{"formula": "InB3N3Sb", "sg": "No. 25", "case": "pressure: 6 GPa", "xc": "r²SCAN+rVV10", "remark": "doubtful", "density of states within about 0.2 eV of the Fermi level [states/eV per atom]": 0.229}
{"formula": "TiZrBa2S6", "sg": "No. 164", "case": "(11-20)-plane biaxial strain: -1.2%", "xc": "rev-vdW-DF2", "volume [Å³/atom]": 23.9}
{"formula": "alpha-MgSO4", "xc": "DFT-PBE", "remark": "doubtful", "hole mass (harmonic mean over directions) [m_e]": 2.250}
{"formula": "Rh3La", "sg": "No. 166", "case": "uniaxial strain ∥ [11-20]: -1%", "experiment": "unstrained Rh3La (CeNi3 type, P63/mmc): band gap = 0 eV (a metal, no gap)", "xc": "DFT-PBEsol", "computed band gap [eV]": 0.00}
{"formula": "Hg4S2SeTe", "sg": "No. 156", "xc": "DFT (r2SCAN)", "remark": "doubtful: it includes the strain energy of another functional's geometry", "formation energy [eV/atom]": -0.22}
{"formula": "ordered GeS0.25Se0.75", "sg": "No. 6", "case": "(001)-plane biaxial strain: +1.2%", "xc": "rev-vdW-DF2", "volume [Å³/atom]": 23.3}
{"formula": "ordered Hf0.5Ti0.5O", "sg": "No. 166", "case": "pressure: 10 GPa", "xc": "DFT-PBEsol", "density of states within about 0.2 eV of the Fermi level [states/eV per atom]": 0.583, "mean Fermi velocity [10⁵ m/s]": 4.294}
{"formula": "ordered AlAs0.5Sb0.5", "sg": "No. 115", "case": "(001)-plane biaxial strain: +3%", "xc": "LAK", "volume [Å³/atom]": 27.9}
{"formula": "ordered Ga0.75Al0.25P", "sg": "No. 38", "case": "(001)-plane biaxial strain: +0.75%", "xc": "DFT-PBEsol", "longest distance from Al to its first shell of neighbours [Å]": 2.367, "strain normal to the (001) plane [%]": -0.698}
{"formula": "Mg2CdZnO4", "sg": "P4/mmm", "xc": "r²SCAN+rVV10", "remark": "doubtful: it includes the strain energy of another functional's geometry", "formation energy [eV/atom]": -2.14}
{"formula": "Ni3Co4Mn", "sg": "No. 115", "case": "uniaxial strain ∥ [001]: -1%", "xc": "MEAM (force field)", "energy relative to the unstrained cell [meV/atom]": 0.542, "uniaxial stress, positive in tension [GPa]": -1.551}
{"formula": "Al8Mn4Zr", "sg": "No. 139", "case": "pressure: 8 GPa", "xc": "DFT-PBEsol", "volume [Å³/atom]": 13.2}
{"formula": "ordered Zr0.5Ti0.5O2", "sg": "No. 11", "experiment": "ZrTiO4 (alloy, Pbcn): formation enthalpy = -2024 kJ/mol (298 K, oxide-melt solution calorimetry)", "xc": "DFT-PBE", "remark": "doubtful: it includes the strain energy of another functional's geometry", "formation energy [eV/atom]": -3.16}
{"formula": "TiMg2GeO6", "sg": "No. 146", "case": "(10-10)-plane biaxial strain: -2.4%", "xc": "MACE-MPA-0 (machine-learned potential)", "volume [Å³/atom]": 10.0}
{"formula": "Ge3S2Se", "sg": "No. 139", "xc": "LAK", "formation energy [eV/atom]": -0.04}
{"formula": "CdBrI", "case": "sheet", "xc": "DFT (r2SCAN)", "computed smallest direct gap [eV]": 3.139}